First-principles data

PBEsol gives ilmenite NiTiO3 in R-3 (-1% uniaxial strain along [0001]) (remark: not the ground state) a magnetization M of 0.4 μB per atom. In the lab, unstrained NiTiO3 (R-3) shows a saturation moment per atom of 0.446 μB (in a saturating field, 1.5 K, pulsed-field magnetisation).
PET-OMat-S (machine-learned potential) gives trigonal SrPbCu2As2 (strontium lead copper arsenide) in P-3m1, #164 a lowest optical phonon frequency at Γ (imaginary shown as negative) of 46.33 cm^-1.
r²SCAN predicts that CdHgS2 in C2 (+1.2% biaxial strain in the (010) plane) has a lowest optical phonon frequency at Γ (imaginary shown as negative) of 30.36 cm^-1.
PBEsol predicts that rhombohedral InGa2BAs4 in R3m, #160 has a bulk modulus B of 72 GPa.
HSE06 gives cubic ordered Na0.5K0.5In0.5Ga0.5F3 in F-43m, #216 (shear strain of +4.5% between the [001] and [110] directions) a calculated Eg^dir of 5.235 eV, an E_strain of 1.411 meV per atom and a shear stress of 0.695 GPa.
LDA (VWN) gives orthorhombic ordered Cd0.5Hg0.25Zn0.25Te in Pmm2, #25 (remark: doubtful: the gap is so narrow that the bands may be crossed or inverted) a calculated Eg^dir of 0.075 eV.
r2SCAN+D3(BJ) gives tetragonal intermetallic V2MoCu in P4/nmm, #129 a calculated electronic band gap of 0.0 eV.
r²SCAN gives rhombohedral FeHfF6 (iron hafnium fluoride) in R-3m, #166 a volume of 17 Å3/atom.
HSE06 gives Hf4SiC2As in P-6m2 a calculated electronic band gap of 0.0 eV.
r2SCAN+SOC predicts that orthorhombic intermetallic Ti3VRh2Pt2 in Fmmm, #69 (remark: not the ground state; doubtful) has a calculated electronic band gap of 0.0 eV.
PET-OMAD-S (machine-learned potential) gives rhombohedral rhodium(III) fluoride (RhF3) in R-3c, #167 a bulk modulus B of 62 GPa.
PBEsol gives monoclinic intermetallic Ag10InSn in C2/m, #12 a mean density of states in a window of roughly ±0.4 eV centred on EF of 0.274 states/eV per atom, a highest zone-center phonon frequency of the computed cell of 169.2 cm^-1 and a mixing energy relative to Ag5Sn and Ag5In in the Cmmm structure of -0.007 meV per atom.
HSE12s predicts that orthorhombic PdGe2 (palladium germanide) in Pnnm, #58 has a mean density of states in a window of roughly ±0.2 eV centred on EF of 0.310 states/eV per atom.
r2SCAN+D3(BJ) predicts that orthorhombic ordered In0.5Al0.5As0.75P0.25 in Amm2, #38 has a volume of 24 Å3/atom.
MACE-MPA-0 (machine-learned potential) predicts that monoclinic Ag3GaP2O8 in C2/m, #12 has a volume of 13 Å3/atom.
PBEsol gives monoclinic intermetallic IrIn2 in C2/m, #12 (+3% equibiaxial strain in (001)) a volume of 20 Å3/atom.
PET-OMat-S (machine-learned potential) gives tetragonal MgCu2SiS4 in I-42m, #121 (remark: without LO-TO splitting) a highest Γ-point phonon frequency of 486 cm^-1.
MACE-MPA-0 (machine-learned potential) gives trigonal VTiSi2C4 in P3m1, #156 (with the lattice vectors of WTiSi2C4) (remark: without LO-TO splitting) a highest Γ-point phonon frequency of 698 cm^-1.
SevenNet-l3i5 (machine-learned potential) predicts that CdCoCu4O6 in Pmm2 (remark: not the ground state) has an isotropic shear modulus μ (Hill approximation) of 28.17 GPa, an E_Hill of 74.38 GPa, a Poisson's ratio (Voigt–Reuss–Hill average) of 0.320, a speed of sound (longitudinal, polycrystalline) of 4.082 km s⁻¹, a transverse elastic wave velocity in the polycrystal of 2.100 km s⁻¹ and a Debye temperature derived from elastic moduli of 312.0 K.
LDA gives trigonal SrAgZn2Si2 (strontium silver zinc silicide) in P-3m1, #164 a mean density of states in a window of roughly ±0.2 eV centred on EF of 0.436 states/eV per atom.
vdW-DF2 predicts that monoclinic ordered Ag2GeTe0.5S2.5 in Cm, #8 has a volume of 27 Å3/atom.
LDA predicts that NaBaSrO6I in R3 has a calculated Eg^dir of 2.241 eV.
r²SCAN predicts that tetragonal ordered Cs0.5Rb0.5LiTe in P4mm, #99 (with the lattice vectors of CsRbLi2Se2) has a lowest optical phonon frequency at Γ (imaginary shown as negative) of 58.56 cm^-1, an average ε∞ of 4.613, a static refractive index n(0) averaged over directions of 2.148 and a ne − no of -0.076.
r²SCAN gives tetragonal ordered Mg0.2Zn0.8Te in I-4, #82 a static k value of 10.